rhombohedral TaHTe2 (R3m, #160) / r2SCAN+rVV10 shifted to the HSE06 gap / n_∞: 3.46 / high-frequency relative permittivity: 12.0 / refractive index n (λ = 589 nm): 4.07 / long-wavelength birefringence: 0.307 / birefringence at 589 nm: 0.578 / threshold energy for direct absorption of 1 per micrometer: 2.32 eV
orthorhombic Co2ScGeC (Cmcm, #63) / r²SCAN / incompressibility: 181 GPa
tetragonal ZnTa4Ge (P4/mcc, #124) / r²SCAN / average net Bader charge per Ta atom: 0.61 e / average net Bader charge per Zn atom: -1.13 e / average net Bader charge per Ge atom: -1.32 e
rhombohedral Ga2ZnIrSc4 (R-3m, #166) / r²SCAN / real part of the dielectric function at 633 nm: 2.2 / imaginary relative permittivity (2nk) at 633 nm: 17
Hg2GaCl (P21/m) / HSE06 / calculated E_g (with SOC): 0.00 eV
tetragonal AlNi15Ge4 (P4/mmm, #123) / r²SCAN / number of 3d electrons per nickel atom in filled states: 8.9 / mean energy of the filled nickel 3d states measured from the Fermi level: -2.03 eV / number of 3p electrons per aluminum atom in filled states: 2.4 / mean energy of the filled aluminum 3p states measured from the Fermi level: -4.36 eV / number of 4s electrons per germanium atom in filled states: 1.5 / mean energy of the filled germanium 4s states measured from the Fermi level: -9.79 eV
orthorhombic LaAsSe (Cmce, #64) / r2SCAN+rVV10 / volume: 25.4 Å³/atom
tetragonal CoMg2LaSr (P4/mmm, #123) / r²SCAN / magnetic moment: 0.00 Bohr magnetons per atom
Ba2Pd4Bi3Sb (P-4m2) / r2SCAN+rVV10 / hyperbolic spectral bandwidth Δ(ħω): 0.00 eV / average imaginary part of the interband relative permittivity (800–2500 nm): 31
monoclinic Ni3TlO6 (C2/m, #12) / r2SCAN+U / effective DOS N_v (T = 300 K): 2.7e+20 cm^-3 / E(VB) − E(VB−1) in the spin channel of the valence-band maximum: 0.08 eV / absolute energy difference between the majority- and minority-spin VBMs: 1.11 eV
SrNb2O6 (P63/mcm) / HSE06 / calculated E_g^dir: 5.26 eV / calculated E_g (with SOC): 5.23 eV [measured: SrNb2O6 (P21/c): band gap = 4.18 eV (powder, UV-vis diffuse reflectance absorption edge)]
orthorhombic NpZnRbS3 (Cmcm, #63) / r2SCAN+rVV10 / conduction-band density-of-states effective mass: 1.1 m_e / effective density of states in the conduction band at 300 K: 2.8e+19 cm^-3 / energy separation to the next conduction band of the same spin: 0.01 eV / hole effective mass m_h*: 3.8 m_e / hole density-of-states effective mass: 4.9 m_e / effective DOS N_v (T = 300 K): 2.8e+20 cm^-3
tetragonal chromium oxytrifluoride (CrOF3) (P41, #76) / r2SCAN+U / magnetic moment: 0.20 Bohr magnetons per atom
monoclinic Ta2MnHg2Se6 (C2/m, #12) / r2SCAN+rVV10 / magnitude of the Mn spin magnetic moment with spin-orbit coupling: 4.14 μ_B
orthorhombic CsP7 (Pbcm, #57) / r2SCAN+rVV10 / number of 5p electrons per cesium atom in filled states: 6.0 / mean energy of the filled cesium 5p states measured from the valence band edge: -8.83 eV / number of 3p electrons per phosphorus atom in filled states: 3.4 / mean energy of the filled phosphorus 3p states measured from the valence band edge: -3.99 eV
tetragonal AgBa2O2F2 (I4/mmm, #139) / r²SCAN / unscreened Drude ħω_p: 3.11 eV / unscreened plasma energy (minimum over polarisation directions): 0.01 eV / lowest bulk plasmon energy: 2.08 eV / interband absorption onset energy: 1.76 eV / transparency window width above the plasmon energy: 0.96 eV / fraction of incident sunlight absorbed by an opaque specimen: 65 %
rhombohedral ScB9N (R-3m, #166) / r²SCAN / σ_abs/V for a small spherical nanoparticle in water at λ = 400–700 nm: 7.6 μm²/μm³ / σ_abs/V for a small spherical nanoparticle in water at λ = 700–1350 nm: 9.4 μm²/μm³
Mn2OF3 (Imma) / r2SCAN+U shifted to the HSE06 gap / n_∞: 2.15 / high-frequency relative permittivity: 4.63 / refractive index n (λ = 589 nm): 3.31 / long-wavelength birefringence: 0.474 / birefringence at 589 nm: 1.399 / threshold energy for direct absorption of 1 per micrometer: 1.46 eV
monoclinic PuCoTlCl6 (Cc, #9) / r2SCAN+U / first-neighbor distance r(Co–Cl): 2.47 angstrom / first-neighbor distance r(Pu–Cl): 2.72 angstrom / first-neighbor distance r(Tl–Cl): 3.20 angstrom
trigonal ZrHfC (P3m1, #156) / r²SCAN / ρλ figure of merit along the worst transport axis: 30.1 ×10⁻¹⁶ Ω m²
Tl2NbOCl5 (I4mm) / r2SCAN+rVV10 / electron effective mass: 1.50 m_e
hexagonal Ag2Pt3Ba (P6/mmm, #191) / r²SCAN / ρλ figure of merit along the worst transport axis: 28.4 ×10⁻¹⁶ Ω m²
tetragonal Zn4Au5Ni (P4/mmm, #123) / r²SCAN / number of 3d electrons per nickel atom in filled states: 9.0 / mean energy of the filled nickel 3d states measured from the Fermi level: -1.05 eV / number of 5d electrons per gold atom in filled states: 9.8 / mean energy of the filled gold 5d states measured from the Fermi level: -5.08 eV / number of 3d electrons per zinc atom in filled states: 10 / mean energy of the filled zinc 3d states measured from the Fermi level: -7.92 eV
orthorhombic Cr3MoB4 (Imm2, #44) / r²SCAN / shear modulus μ: 226 GPa / tensile modulus: 529 GPa / Poisson ratio (ν): 0.17 / calculated density: 6.90 g/cm3 / B: 269 GPa / A^U: 0.08